First-principles data

PBEsol predicts that AlGaS₃ (R3c) has a formation enthalpy of -0.9 eV/atom.
LDA gives Co₄Al₃Fe (Im3̄m) a formation enthalpy of -0.5 eV/atom.
PBEsol gives TiMoN (P3m1) a formation enthalpy of -1.0 eV/atom.
PBE gives ScAgSn (P6̄2m) (remark: doubtful: it includes the strain energy of another functional's geometry) a formation enthalpy of -0.5 eV/atom.
PET-OMat-S (machine-learned potential) gives CsRbZn₂Br₆ (P6̄m2) a formation enthalpy of -1.4 eV/atom.
PBEsol gives TiRuO₄ (P4̄2₁m) a formation enthalpy of -2.1 eV/atom.
PET-OMat-S+D3(BJ) (machine-learned potential) gives Sc3Y2AlN6 (C2) a formation enthalpy of -1.8 eV/atom.
r2SCAN+rVV10 predicts that In₂GaAsP₂ (Cc) has a formation enthalpy of -0.4 eV/atom.
SevenNet-l3i5 (machine-learned potential) predicts that BaSrZrTiO6 (F-43m) has a formation enthalpy of -3.2 eV/atom.
PBE gives TiVO₄ (I4̄m2) a formation enthalpy of -2.7 eV/atom.
PET-OMat-S (machine-learned potential) predicts that Ir3Ni2PtCu3 (P31m) has a formation enthalpy of 0.0 eV/atom.
PBEsol predicts that GaAlNAs (R3m) has a formation enthalpy of -0.4 eV/atom.
PBE+D3 gives SiCO₄ (C222₁) a formation enthalpy of -1.8 eV/atom.
SCAN gives CdMgS₂ (P3m1) (remark: doubtful: it includes the strain energy of another functional's geometry) a formation enthalpy of -1.2 eV/atom.
PBE+D3(BJ) predicts that ZnCdP₂O₆ (R3) has a formation enthalpy of -1.4 eV/atom.
PBE gives rock-salt TiC a formation enthalpy of -0.9 eV/atom. Experiment gives TiC (Fm-3m) a formation enthalpy of -184.5 kJ/mol (298 K).
PBE predicts that RuNiSi2 (P21) (remark: doubtful: it includes the strain energy of another functional's geometry) has a formation enthalpy of -0.5 eV/atom.
PBE+rVV10L predicts that SnSi7 (C2/m) (remark: doubtful: it includes the strain energy of another functional's geometry) has a formation enthalpy of 0.1 eV/atom.
PBEsol gives Co3Ag (Pm-3m) a formation enthalpy of 0.4 eV/atom.
LDA gives HfZr₂N₃ (P3̄m1) a formation enthalpy of -2.2 eV/atom.
MACE-MPA-0 (machine-learned potential) predicts that HfZrNb₂W₂ (Pmma) has a formation enthalpy of -0.1 eV/atom.
PBE predicts that wurtzite InAs has a formation enthalpy of -0.3 eV/atom. When InAs (F-43m) is measured, the formation enthalpy is -57.8 kJ/mol.
PBEsol predicts that nickeline (NiAs) (P6₃/mmc) has a formation enthalpy of -0.3 eV/atom. Experimentally, NiAs (P63/mmc) has a formation enthalpy of -72 kJ/mol (hexagonal, 298 K).
PBE gives Ru3Ga (P63/mmc) (remark: doubtful: it includes the strain energy of another functional's geometry) a formation enthalpy of 0.1 eV/atom.
PBE gives sidorenkite (Na₃MnCPO₇) (remark: doubtful: it includes the strain energy of another functional's geometry) a formation enthalpy of -1.9 eV/atom.
r2SCAN predicts that Zr4Co2FeNiIn2 (Amm2) (remark: doubtful: it includes the strain energy of another functional's geometry) has a formation enthalpy of -0.3 eV/atom.
r2SCAN predicts that Mo3TlTe3 (P63/m) (remark: doubtful: it includes the strain energy of another functional's geometry) has a formation enthalpy of -0.3 eV/atom.
PBEsol predicts that BaSr₃F₄I₄ (I4mm) (remark: doubtful: it includes the strain energy of another functional's geometry) has a formation enthalpy of -3.0 eV/atom.
LDA predicts that TaAsP (C2/m) (remark: doubtful: it includes the strain energy of another functional's geometry) has a formation enthalpy of -0.6 eV/atom.
vdW-DF-cx predicts that NiIrSi2 (Pmn21) (remark: doubtful: it includes the strain energy of another functional's geometry) has a formation enthalpy of -0.6 eV/atom.
PBEsol gives Ba₃Si₄ (P4₂/mnm) a formation enthalpy of -0.5 eV/atom. Experiment gives it a formation enthalpy of -0.525 eV per atom (give or take 0.032, by Knudsen effusion).
PET-OMat-S (machine-learned potential) gives YSc2N3 (P-3m1) a formation enthalpy of -1.9 eV/atom.